Computed values

RuNiAl4 in R-3m | GGA-PBE | V/N: 16 Å³/atom
graphite (C) in P63/mmc | optB86b-vdW | V/N: 9 Å³/atom; vs experimental value: volume 8.82 Å³/atom (diffraction)
Fe3Sn in Fm-3m, spin-paired calculation | r²SCAN | V/N: 12 Å³/atom; vs experimental value: Fe3Sn (P63/mmc): volume 13.98 Å³/atom (diffraction)
NiO in P42/mmc | PBE+U | V/N: 10 Å³/atom; vs experimental value: NiO (Fm-3m): volume 9.12 Å³/atom (diffraction)
CoGa3 in P42/mnm | GGA-PBE | V/N: 16 Å³/atom; vs experimental value: volume 15.60 Å³/atom (diffraction)
Ba3SrNb2O9 in P63/mmc, under biaxial strain of -2.25% in the (0001) plane | GGA-PBE | V/N: 17 Å³/atom; vs experimental value: unstrained Ba3SrNb2O9 (P63/mmc): volume 16.33 Å³/atom (diffraction)
ZnTe in P6422, under biaxial strain of +0.75% in the (0001) plane | MACE-MPA-0 (machine-learned potential) | V/N: 27 Å³/atom; vs experimental value: unstrained ZnTe (F-43m): volume 28.22 Å³/atom (diffraction)
EuPd2Sn2 in P4/nmm, under biaxial strain of -1.5% in the (100) plane | GGA-PBEsol | V/N: 22 Å³/atom
Nb2SSe3 in P3m1 | GFN1-xTB (tight binding) | V/N: 17 Å³/atom
Nb3CN2 in Amm2 | r²SCAN | V/N: 12 Å³/atom
MoCrS4 in P-6m2, under biaxial strain of +1.2% in the (0001) plane | r²SCAN+rVV10 | V/N: 17 Å³/atom
HfTiGe2 in Amm2, +1% biaxial strain in the (001) plane | GGA-PBEsol | V/N: 17 Å³/atom
IrPt2Ni5Si8 in Pm, under biaxial strain of +1.2% in the (001) plane | PET-MAD-S 1.6 (machine-learned potential) | V/N: 13 Å³/atom
wurtzite BAs in P63mc, under biaxial strain of +1.2% in the (0001) plane | GGA-PBEsol | V/N: 14 Å³/atom; vs experimental value: unstrained BAs (F-43m): volume 13.63 Å³/atom (diffraction)
LaAgO3 in Pm-3m, at 10 GPa | SevenNet-l3i5 (machine-learned potential) | V/N: 13 Å³/atom
ordered Hf0.5Zr0.5O2 in P-4m2, P = 4 GPa | GGA-PBE | V/N: 11 Å³/atom
CdCl2-type NiCl2 in R-3m, -2% biaxial strain in the (0001) plane | DFT-LDA | V/N: 18 Å³/atom; vs experimental value: unstrained NiCl2 (R-3m): volume 20.31 Å³/atom (diffraction)
ordered Hg0.6Zn0.4Se0.2Te0.8 in R3m, under biaxial strain of -1% in the (0001) plane | Stillinger-Weber (force field) | V/N: 30 Å³/atom
MoPdGe in P-62m, under biaxial strain of -3% in the (10-10) plane | PET-OMat-S (machine-learned potential) | V/N: 15 Å³/atom
Ni3Al in Fm-3m | MACE-MPA-0 (machine-learned potential) | V/N: 11 Å³/atom
Ni4AgAuSn2 in P4/mmm | MACE-MPA-0 (machine-learned potential) | V/N: 15 Å³/atom
InGaAlP3 in Cm | GGA-PBE | V/N: 23 Å³/atom
NbNO in I41md | PET-OMAD-S (machine-learned potential) | V/N: 13 Å³/atom; vs experimental value: NbNO (P21/c): volume 10.65 Å³/atom (diffraction)
ordered Ge0.8125Si0.1875 in Cm | GFN1-xTB (tight binding) | V/N: 24 Å³/atom